[r²SCANh] trigonal dichromium nitride (Cr2N) (P-31m): spin contribution to the Cr magnetic moment = 2.57 μB
[revPBE+D3] rock salt silver chloride (Fm-3m): average volume per atom = 20.9 Å^3/atom; vs experiment: volume = 21.33 Å³/atom (diffraction)
[PET-OMat, harmonic, on a structure that the potential relaxed and DFT didn't] rock-salt NaCl (Fm-3m): TO phonon frequency at Γ = 153 cm⁻¹; vs experiment: zone-centre TO phonon = 164 cm⁻¹ (cubic)
[r²SCANh] MnSiO3 (P21/c): ΔEf = -2.68 eV atom⁻¹; vs experiment: MnSiO3 (P-1): formation enthalpy = -302.5 kcal/mol (298 K)
[hybrid DFT (HSE06)] zircon-type yttrium orthovanadate (remark: the highest of several in any direction): LO phonon frequency at Γ = 991 cm⁻¹
[revPBE+D3] post-perovskite PtCaO3: rigidity modulus μ of the isotropic aggregate = 75.0 GPa, E (polycrystalline average) = 194 GPa, ν (polycrystalline) = 0.294, elastic stiffness coefficient c11 = 343 GPa, elastic stiffness coefficient c12 = 93.4 GPa, elastic stiffness coefficient c13 = 63.4 GPa
[MACE-MPA-0 (a learned potential that was trained on PBE), at its own relaxed structure and not DFT's] tetragonal Ag2Sc (I4/mmm): ΔEf = -0.31 eV atom⁻¹
[HSE06+D3] A15 GaMo3 (Pm-3n): cell length a = 4.853 Å; vs experiment: a = 4.944 Å (A15)
[PET-OMat (a learned potential that was trained on PBE), at its own relaxed structure and not DFT's] tetragonal uranium tetraboride (UB4) (P4/mbm): average volume per atom = 9.8 Å^3/atom; vs experiment: volume = 9.97 Å³/atom (diffraction)
[LAK] zircon-type YAsO4 (I41/amd): average volume per atom = 13.3 Å^3/atom; vs experiment: volume = 12.40 Å³/atom (diffraction)
[r²SCAN0] gahnite (zinc aluminate): average volume per atom = 9.2 Å^3/atom; vs experiment: volume = 9.44 Å³/atom (diffraction)
[DFT (r2SCAN)] monoclinic GdNO5H2 (P2_1): ΔEf = -1.58 eV atom⁻¹